Crystal; Space group; Case; Theory; Remark; Volume per atom [A^3/atom]; expt.
L12 Pt3In; Pm-3m; -; optB86b-vdW; -; 16; volume = 15.86 Å³/atom (diffraction)
Rh1 Ru1 Ta2; #123; -; DFT (PBEsol); -; 16; -
ordered ZnS₀.₈Se₀.₂; #82; -; PET-OMAD-S (machine-learned potential); -; 20; -
Ca2Ni3; P-3m1; -; r2SCAN meta-GGA; -; 22; -
delafossite YCuO2; R-3m; -; SCAN+rVV10; -; 15; -
CrB-type ScSi; -; [010] axis strained uniaxially by -1%; DFT-LDA; -; 17; -
Ag3 Pt1; #12; -; HSE06 hybrid DFT; -; 17; -
Al3 Co2 Ni1; #123; -; r2SCAN meta-GGA; -; 11; -
ordered In₀.₅Ga₀.₅; #187; -; WC; -; 22; -
C6 In3 Lu1 N12; #146; -; HSE06 hybrid DFT; -; 14; -
BeCd3Te4; R3m; -; DFT (PBEsol); -; 31; -
C5 Si2 Ti1 W2; #160; -; r2SCAN meta-GGA; -; 12; -
Mg3 Se5 Sn3 Te1; #156; -; HSE06 hybrid DFT; -; 33; -
Al1 Ga1 In2 Sb4; #25; -; DFT-LDA; -; 31; -
Sc2AuIn; P4/mmm; -; r2SCAN meta-GGA; -; 21; -
hcp Ru; P63/mmc; +2% uniaxial strain along [1-100]; GFN1-xTB (tight binding); -; 14; unstrained Ru (P63/mmc): volume = 13.57 Å³/atom (diffraction)
Al1 Ga2 In1 S4 Se2; #1; [010] axis strained uniaxially by +2.4%; HSE06 hybrid DFT; -; 25; -
Ag1 In2 Ni2 Pd1; #65; -; rMS-RPBEl; -; 18; -
Cd1 O4 S1; #63; -; PET-MAD-S 1.6 (machine-learned potential); -; 12; Cd1 O4 S1 (Pmn21): volume = 12.12 Å³/atom (diffraction)
Be3Mn3Se4Te2; P3m1; -; MACE-MPA-0 (machine-learned potential); not the ground state; 22; -
B1 In4 Sb5; #44; under biaxial strain of +0.5% in the (001) plane; HSE03; -; 31; -
Nb3V2CN4; P3m1; -; HSE06 hybrid DFT; -; 10; -
F6 K1 Nb1; #225; -; HSE06 hybrid DFT; -; 24; F6 K1 Nb1 (P-4c2): volume = 16.85 Å³/atom (diffraction)
Al4 As4 In1 P1; #160; [0001] axis strained uniaxially by +1.5%; GFN1-xTB (tight binding); -; 23; -